How well do first-principles methods describe TiZn16 (Cmcm)?

Volume: calculated: r²SCAN 14.45 Å³/atom | lab: 15.28 Å³/atom (diffraction)
Density: calculated: r²SCAN 7.4 g/cm³ | lab: 6.99 g/cm³ (X-ray density, X-ray diffraction)